First-principles data

- Al3Ga (Cmmm, no. 65): r²SCAN ρ 3.875 g/cm³, nearest-neighbor distance averaged over all atoms 2.831 Å, lattice parameter a 5.715 Å, lattice parameter b 7.959 Å, lattice parameter c 2.839 Å, mean distance between the gallium site and the 12 closest atoms 2.837 Å
- Cd2SeS (C2/m, no. 12): PBEsol (remark: without LO-TO splitting) highest Γ-point phonon frequency 227 cm^-1
- GaHf2C (P63/mmc, no. 194): MACE-MPA-0 (machine-learned potential) (remark: without LO-TO splitting) highest Γ-point phonon frequency 447 cm^-1
- LiNbFeSn (F-43m): MACE-MPA-0 (machine-learned potential) mean atomic volume 14.2 Å³ per atom
- PdMgBa2 (R3m, no. 160): SCAN mean atomic volume 40.6 Å³ per atom
- LaBN2 (R-3m, no. 166): PBEsol (remark: without LO-TO splitting) highest Γ-point phonon frequency 1682 cm^-1
- Ta4NbHf3Ge4 (Amm2, no. 38): r²SCAN mean atomic volume 18.0 Å³ per atom
- Sn3ZrS7Se (P3m1, no. 156): LDA orientationally averaged effective hole mass (harmonic average) 0.530 m₀
- YInSc2N4 (C2/m, no. 12): GW (G₀W₀@r²SCAN) computed bandgap energy 1.82 eV
- OsNbLiSi (F-43m, no. 216): PBEsol mean atomic volume 13.6 Å³ per atom
- wurtzite gallium(III) phosphide, (11-20) biaxial strain, ε = +1.5%: r²SCAN (remark: without LO-TO splitting) highest Γ-point phonon frequency 361 cm^-1; vs expt.: unstrained GaP (F-43m): highest zone-centre phonon = 364.8 cm⁻¹ (far-infrared ellipsometry)
- InScN2 (R-3m, no. 166), P = 5 GPa: DSH computed direct band gap 3.833 eV
- SrPt5 (P6/mmm): HSE06 mean atomic volume 18.6 Å³ per atom; vs expt.: volume = 18.35 Å³/atom (diffraction)
- Al4GeO8 (C2/m, no. 12), +2% strain applied along the [100] axis: r²SCAN static dielectric constant 8.3
- Al4PdNiRu4 (Amm2, no. 38), -1% strain applied along the [001] axis: HSE06 mean density of states in a window of roughly ±0.2 eV centred on E_F 0.682 states/eV per atom, strain energy per atom 0.891 meV per atom, σ_uniaxial (tensile > 0) -2.066 GPa
- silver aluminium telluride (I-42d, no. 122), -1.6% strain applied along the [110] axis: HSE06 computed bandgap energy 2.08 eV; vs expt.: unstrained AgAlTe2 (I-42d): band gap = 2.3 eV